crystal & symmetry & functional & cell volume per atom [Å^3/atom] & experiment \\
\hline
Tl$_{2}$MgBrCl$_{3}$ & Immm, orthorhombic & r²SCAN+rVV10 & 28.7 & - \\
MnCrO4 & Cmcm & r²SCAN+U & 12.7 & volume = 12.84 Å³/atom (298 K, diffraction) \\
Ba$_{3}$LaRh$_{2}$O$_{9}$ & P-3m1, trigonal & r²SCAN & 14.7 & - \\
BaCu2S2 & Fddd & r²SCAN & 20.0 & BaCu2S2 (Pnma): volume = 19.51 Å³/atom (diffraction) \\
ScNb2Ni9 & P4/mmm & r²SCAN & 12.2 & - \\
ScTi$_{2}$Co$_{3}$ & P4/mmm, tetragonal & r²SCAN & 14.1 & - \\
Ag$_{3}$Co(CN)$_{6}$ & P-31m, trigonal & r²SCAN & 17.8 & - \\
Nb2Fe3Ni & P63/mmc & r²SCAN & 13.3 & - \\
ZnIn$_{2}$SnP$_{4}$ & I-42m, tetragonal & r²SCAN & 24.2 & - \\
Cs$_{2}$LaBiSe$_{4}$ & P2/m, monoclinic & r²SCAN+rVV10 & 34.7 & - \\
NaLi$_{3}$(NO$_{3}$)$_{4}$ & R32, rhombohedral & r²SCAN & 10.3 & - \\
Cs2ReO2S2 & C2/c & r²SCAN+rVV10 & 27.1 & - \\
Sc4BiP2 & Cmcm & r²SCAN & 21.8 & - \\
Fe3PtAs4 & Pm & r²SCAN & 15.3 & - \\
HfW$_{2}$Mn$_{9}$ & R-3m, rhombohedral & r²SCAN & 13.7 & - \\
La$_{2}$Rh$_{4}$InGa$_{3}$ & P-4m2, tetragonal & r²SCAN & 19.5 & - \\
Sr$_{4}$Nb$_{3}$MoO$_{12}$ & Im-3m, cubic & r²SCAN+U & 13.2 & - \\
Rb$_{2}$BaNpO$_{5}$ & Immm, orthorhombic & r²SCAN+U & 19.3 & - \\
BaAgAmSe$_{3}$ & Cmcm, orthorhombic & r²SCAN+rVV10 & 27.3 & - \\
Cu$_{3}$MnTe$_{4}$ & P-43m, cubic & r²SCAN+rVV10 & 23.8 & - \\
Ca4PdPt3 & P4/mmm & r²SCAN & 20.9 & - \\
Ti$_{3}$Fe$_{3}$N & Fd-3m, cubic & r²SCAN & 12.3 & - \\
LiTiCl$_{4}$ & P2/m, monoclinic & r²SCAN+U+rVV10 & 21.5 & - \\
Ba$_{3}$In$_{2}$WO$_{9}$ & Immm, orthorhombic & r²SCAN & 14.5 & - \\
Sc$_{2}$GaAl$_{3}$ & Pmm2, orthorhombic & r²SCAN & 18.0 & - \\
Mn₂CeI₈ & C2/m & r²SCAN+U+rVV10 & 45.3 & - \\
SrPdGe$_{2}$ & R-3m, rhombohedral & r²SCAN & 22.0 & - \\
MnP$_{2}$O$_{7}$ & P2$_{1}$, monoclinic & r²SCAN+U & 11.9 & - \\
Sr$_{3}$Pt$_{4}$Zn$_{4}$ & Immm, orthorhombic & r²SCAN & 21.8 & - \\
SrZnGe & P6$_{3}$/mmc, hexagonal & r²SCAN & 24.4 & - \\
Co$_{2}$GeTa$_{4}$Se$_{12}$ & C2/m, monoclinic & r²SCAN+rVV10 & 21.9 & - \\
Ca2Al3Sn & R-3m & r²SCAN & 22.6 & - \\